KBiZr2O6 (P4/mmm); HSE06@PBE; theoretical band gap 3.42 eV
MgSiO3 (C2/m); rigid-ion Morse (force field) (remark: without LO-TO splitting); top zone-centre optical mode 924 cm⁻¹; vs measured: MgSiO3 (R-3): highest zone-centre phonon 802 cm⁻¹ (powder, 293 K, Raman spectroscopy)